First-principles data

ordered Cd₀.₅Hg₀.₂₅Zn₀.₂₅S (#6), ε_biax = +3% in the (001) plane by DFT (LDA) → hole mass (harmonic mean over directions) 0.268 m_e, energy relative to the unstrained cell 11.72 meV/atom, mean in-plane stress, positive in tension 2.719 GPa
WSe₂ (#187) by TM → hole mass (harmonic mean over directions) 0.995 m_e [observed: WSe2 (monolayer, P63/mmc): hole mass 0.45 m_e (monolayer, temperature dependence of Shubnikov-de Haas oscillation amplitude)]
Cd₃SSe₂ (#156) by TPSS → hole mass (harmonic mean over directions) 0.291 m_e
C₆HCl₂N₃O₆ (#5) by r2SCAN+rVV10 (remark: doubtful) → hole mass (harmonic mean over directions) 6.123 m_e
InGa₂TeSe₂, nanosheet, +3% in-plane uniaxial strain perpendicular to the shortest lattice vector, other dimensions fixed by DFT (LDA) → hole mass (harmonic mean over directions) 0.221 m_e, energy relative to the unstrained cell 5.655 meV/atom, uniaxial stress, positive in tension 1.800 N/m
C₆H₁₂N₂PdS₄ (#2), under an applied pressure of 4.5 GPa by rVV10 → hole mass (harmonic mean over directions) 2.100 m_e
SrCaBeP₂ (#36) by DFT-PBEsol → hole mass (harmonic mean over directions) 0.390 m_e
Y2SiWO8 (I-4) by DFT-r2SCAN (remark: doubtful) → hole mass (harmonic mean over directions) 4.066 m_e
KN₃ (#166) by DFT-PBEsol → hole mass (harmonic mean over directions) 2.206 m_e, shear modulus (Hill average) 4.73 GPa, Young's modulus (Hill average) 13.05 GPa, elastic constant C11 22.22 GPa, elastic constant C12 10.29 GPa
LiZn₂ScO₄ (#40) by DFT-PBEsol (remark: doubtful) → hole mass (harmonic mean over directions) 3.463 m_e
LiLa2AuO2Te2 (P-4m2) by TM → hole mass (harmonic mean over directions) 0.402 m_e
scheelite-type YVO4 (I41/a), -4.5% uniaxial strain along [001] by DFT-r2SCAN (remark: doubtful) → hole mass (harmonic mean over directions) 2.152 m_e
CO₂-III (#64), under an applied pressure of 6 GPa by r2SCAN+rVV10 → hole mass (harmonic mean over directions) 1.973 m_e
LuOBr (#59), with the lattice vectors of ScOBr by rev-vdW-DF2 → hole mass (harmonic mean over directions) 0.684 m_e
Cs₂InF₅ (#123) by vdW-DF2 (remark: doubtful) → hole mass (harmonic mean over directions) 5.729 m_e
C₁₄H₉I (#62), under an applied pressure of 3 GPa by HSE06+D3(BJ) (remark: doubtful) → hole mass (harmonic mean over directions) 2.073 m_e
BiSb₃SeTe₅, nanosheet, uniaxial ΔL/L_0 = +1% along the in-plane direction orthogonal to a shortest lattice vector by DFT-r2SCAN (remark: doubtful) → hole mass (harmonic mean over directions) 0.521 m_e
SrTi₃O₇ (#11), -2% [100] uniaxial strain by DFT-PBEsol → hole mass (harmonic mean over directions) 2.133 m_e, energy relative to the unstrained cell 2.695 meV/atom, uniaxial stress, positive in tension -3.428 GPa
Sn₃As₄ (#215) by MS2 → hole mass (harmonic mean over directions) 0.374 m_e
In₆AsN₅ (#157) by TASK → hole mass (harmonic mean over directions) 0.132 m_e
In2GaAlO4 (I-4) by DFT-PBEsol → hole mass (harmonic mean over directions) 1.028 m_e
OI-HfO₂, shear strain of +1.5% between the [001] and [010] directions by DFT-r2SCAN → hole mass (harmonic mean over directions) 2.131 m_e, energy relative to the unstrained cell 1.101 meV/atom, shear stress 2.152 GPa
ordered Cd₀.₈₇₅Hg₀.₁₂₅S₀.₇₅Se₀.₂₅ (#156) by DFT-PBEsol (remark: doubtful: the gap is so narrow that the bands may be inverted) → hole mass (harmonic mean over directions) 0.161 m_e
wolframite-type MgMoO₄ by TPSS (remark: doubtful) → hole mass (harmonic mean over directions) 3.086 m_e
ordered Cu₃VS₂Te₀.₅Se₁.₅ (#8) by DFT-r2SCAN → hole mass (harmonic mean over directions) 0.575 m_e
PbCd₃Te₄ (#160) by LAK → hole mass (harmonic mean over directions) 0.620 m_e
Sr2SiCN4 (C2/m) by DFT-PBEsol → hole mass (harmonic mean over directions) 1.200 m_e, shear modulus (Hill average) 16.84 GPa, Young's modulus (Hill average) 44.73 GPa, Poisson's ratio (Hill average) 0.328, longitudinal speed of sound in a polycrystal 4.544 km/s
C₁₈H₄F₄N₄S₄ (#2), under an applied pressure of 2 GPa by r2SCAN+rVV10 → hole mass (harmonic mean over directions) 1.338 m_e
Sr3NiO4 (Pm-3m) by DFT-r2SCAN (remark: not the ground state) → hole mass (harmonic mean over directions) 0.994 m_e, largest spin moment on one atom 1.689 μB
CSe₂ (#136) by PBEsol+D3 (remark: doubtful: it relaxed to a cell whose proportions differ from the given one's by over 8%) → hole mass (harmonic mean over directions) 1.002 m_e
ordered As₂Te₁.₅S₁.₅ (#8), ε_biax = +1.2% in the (001) plane by r2SCAN+D4 → hole mass (harmonic mean over directions) 0.715 m_e
C14H18Ag2Cl4N2 (C2/m), +1.5% biaxial strain in the (001) plane by rVV10 (remark: doubtful) → hole mass (harmonic mean over directions) 2.813 m_e